Simulation summary

According to r2SCAN, Al₂BeCuLiS₅ (P2₁) has a ρ of 2.72 g/cm3, an E_hull (compound itself excluded from the hull) of 30 meV/atom and an atomisation energy per atom of 4.31 eV/atom.
At the r2SCAN level, the (11-20) surface of La2Lu3YMoSb2 (P-6m2) shows an E_vac − EF of 2.88 eV.
At the r²SCAN+rVV10 level, the (10-13) surface of La2YO3 (P-3m1) shows an E_vac − EF of 2.89 eV.
At the r2SCAN level, Nb₉O₂₅P (C2) shows an E_form of -2.86 eV/atom.
At the HSE06 level, Ca₂Cl₃Mg₄P₃ (P3̄) shows a calculated bandgap of 3.00 eV.
According to r2SCAN, NaTa4Ni20Cu4Te4 (P4/mmm) has a bulk modulus of 66 GPa.
At the revTPSS level, a H interstitial defect in C₅Ta₄V (I4/m) shows a net cell magnetic moment change ΔM for one added H atom of 0.00 Bohr magnetons.
At the RPBE level, LaRu₂Si (Cmcm) (remark: −0.82 eV and −0.68 eV on other faces) shows a RPBE adsorption energy of N of -0.96 eV.
According to r2SCAN, N₄Sc₄Ta (P3m1) has a shear modulus of 140 GPa and a Young's modulus E of 341 GPa.
According to HSE06 with spin-orbit coupling where it matters, averaged at 300 K, over all directions, BaPbS₂ (C2/c) has an average effective mass of holes with the HSE06 hybrid functional of 0.54 m0.
At the r²SCANh level, Lu15ScTi7GeO40 (P1) shows a calculated bandgap of 4.46 eV.
At the r²SCAN+rVV10 level, In₂KSc₃Se₆ (C2/m) shows a magnetic moment of 0.00 μB/atom.
According to HSE06, GdIn23As8Se24 (Cm) has a calculated bandgap of 0.96 eV.
According to r²SCAN+rVV10, magnesium gallium selenide (MgGa₂Se₄) (P3̄m1) has an E_form of -0.92 eV/atom.
At the r2SCAN level, CdZnSn2O6 (P-1) shows a ρ of 6.75 g/cm3 and an atomisation energy per atom of 4.29 eV/atom.
According to a search for surface states (r²SCAN+rVV10), AgCuMgSiTe3Se (Pc) has a calculated total in-gap energy width of surface states of 0.15 eV, a calculated in-gap extent of occupied surface states above the bulk VBM of 0.14 eV and a calculated energy depth to which empty surface states extend into the bandgap of 0.01 eV.
At the a fit to the RPA's screening (on r²SCAN's bands) level, BTe (P6₃/mmc) shows an inverse screening length of 1.25 Å⁻¹.
According to r2SCAN, Os₈Si₂Ti₇V₂ (I4/mmm) has a volume of 14.2 Å³/atom.
According to r2SCAN, Al₂SiU (P4/mmm) has a shear modulus of 78 GPa and a Young's modulus E of 187 GPa.
According to r2SCAN, AlGaGeO₅ (P2₁/c) has an E_form of -2.31 eV/atom.
According to r²SCAN+D4, CIY (C2/m) has a volume of 24.9 Å³/atom. In experiments on it, the volume is 24.03 Å³/atom (diffraction).
According to r²SCAN+D4, schmitterite (uranyl tellurite) has a bulk modulus of 43 GPa.
At the r2SCAN level, Cu₅Sb₂ (Ibam) shows an E_form of 0.09 eV/atom.
At the r²SCAN+U level, anatase titanium(IV) oxide (I4₁/amd) shows a magnetic moment of 0.00 μB/atom.